RbIn2TlSe4 (P-6m2), under biaxial strain of +2% in the (10-10) plane, other dimensions fixed
functional: SevenNet-0 (machine-learned potential)
energy relative to the unstrained cell: 4.692 meV/atom
mean in-plane stress, positive in tension: 1.220 GPa

Zr2Co (I4/mcm)
functional: DFT (LDA)
density of states within about 0.2 eV of the Fermi level: 1.200 states/eV per atom

Pd (Fm-3m), uniaxial ε_[111] = +1.6%, ε⊥ = 0
functional: DFT-HSE06
density of states within about 0.2 eV of the Fermi level: 1.508 states/eV per atom
mean Fermi velocity: 3.721 10⁵ m/s
energy relative to the unstrained cell: 2.783 meV/atom
uniaxial stress, positive in tension: 3.602 GPa

Ti4RhPd (P4/mmm), -1% biaxial strain in the (001) plane
functional: DFT-HSE06
computed band gap: 0.00 eV

W3VCN (Imm2)
functional: DFT-PBEsol
lowest optical phonon at the zone centre (negative if imaginary): 121.5 cm⁻¹

tetragonal BaO2 (I4/mmm), +1.2% shear strain between [001] and [110]
functional: DFT-PBEsol
remark: without LO-TO splitting
highest zone-center phonon frequency: 917 cm-1
experiment: unstrained BaO2 (I4/mmm): highest zone-centre phonon 843 cm⁻¹ (powder, Raman)

ZnBr3 (C2), constrained to the CdBr3 lattice
functional: DFT-PBEsol
lowest optical phonon at the zone centre (negative if imaginary): 22.92 cm⁻¹

InB3P3Sb (R3m)
functional: DFT-PBEsol
computed band gap: 0.00 eV

Hf2ZrN2 (C2/m)
functional: HSE12+SOC
computed band gap: 0.00 eV

V3Mo (Fm-3m)
functional: DFT-r2SCAN
electron-phonon coupling constant λ: 1.082
electrons' mean free path at 300 K: 2.820 nm

Mg3Rh2Au (Cmmm)
functional: DFT (LDA)
volume: 14.9 Å³/atom

HfZrGe (P4/nmm)
functional: MACE-MPA-0 (machine-learned potential)
elastic constant C44: 65.02 GPa
Poisson's ratio (Hill average): 0.270

MgTiAuCu (F-43m)
functional: PET-MAD-S 1.6 (machine-learned potential)
lowest optical phonon at the zone centre (negative if imaginary): 80.41 cm⁻¹

LaIrCo2 (C2/m)
functional: vdW-DF-cx
net magnetic moment: 0.44 μB/atom

Hf3Au6Zn2Ga (Immm)
functional: vdW-DF-cx
remark: doubtful: it includes the strain energy of another functional's geometry
formation energy: -0.46 eV/atom

Ga2AlBN4 (P-42m), under +0.75% shear between [100] and [001]
functional: SCAN+rVV10
energy relative to the unstrained cell: 0.364 meV/atom
shear stress: 1.685 GPa

TeO2 (C2), biaxial ε∥ = -1.5%, (100) plane
functional: DFT-r2SCAN
energy relative to the unstrained cell: 1.351 meV/atom
mean in-plane stress, positive in tension: -0.898 GPa

CdCN2 (R-3m)
functional: DD-RSH-CAM
computed band gap: 4.43 eV

WNb (P21/m), on the lattice of TaNb
functional: SCAN+rVV10
density of states within about 0.2 eV of the Fermi level: 0.742 states/eV per atom
mean Fermi velocity: 5.666 10⁵ m/s

SrAgI3Br3 (P1)
functional: SOGGA
volume: 39.1 Å³/atom

CsRb2AgF4 (Imm2)
functional: DFT-r2SCAN
computed band gap: 2.67 eV

CsGeSb (P3m1)
functional: PET-MAD-S 1.6+D3(BJ) (machine-learned potential)
remark: without LO-TO splitting
highest zone-center phonon frequency: 195 cm-1

Ga2Al2P3Sb (C2), at 3 GPa
functional: DD-RSH-CAM
computed smallest direct gap: 1.740 eV

zinc-blende CdSe (F-43m), -2.4% [111] uniaxial strain
functional: PET-OMat-S (machine-learned potential)
energy relative to the unstrained cell: 2.983 meV/atom
uniaxial stress, positive in tension: -1.327 GPa

AuAlSeS (P-1)
functional: WC
computed band gap: 0.56 eV

La3ScO (Pm-3m)
functional: r2SCAN+SOC
density of states within about 0.2 eV of the Fermi level: 0.909 states/eV per atom

K3HF2 (Immm)
functional: DFT-PBEsol
lowest optical phonon at the zone centre (negative if imaginary): 102.0 cm⁻¹
mean electronic relative permittivity: 2.269
long-wavelength refractive index (mean over directions): 1.506

W2GaC (P63/mmc), pressure: 1.5 GPa
functional: HSE12
density of states within about 0.2 eV of the Fermi level: 0.384 states/eV per atom

K2InBiIBr5 (P1)
functional: DFT-HSE06
volume: 41.3 Å³/atom

MgZn4S3Se2 (R3m), +2.4% [1-100] uniaxial strain
functional: DFT-r2SCAN
volume: 21.7 Å³/atom

InGaAl2Sb4 (P-4m2)
functional: PBEsol on HSE06 bands+SOC
electron mobility at 300 K (mean over directions): 2544 cm²/(V s)
electron mobility at 300 K (in the basal plane): 2460 cm²/(V s)
electron mobility at 300 K (along c): 2712 cm²/(V s)
hole mobility at 300 K (mean over directions): 519.9 cm²/(V s)
hole mobility at 300 K (in the basal plane): 531.6 cm²/(V s)
hole mobility at 300 K (along c): 496.3 cm²/(V s)

Sc3GaO (Pmmm)
functional: HISS
remark: doubtful: it includes the strain energy of another functional's geometry
energy relative to the Pm-3m structure: 53.12 meV/atom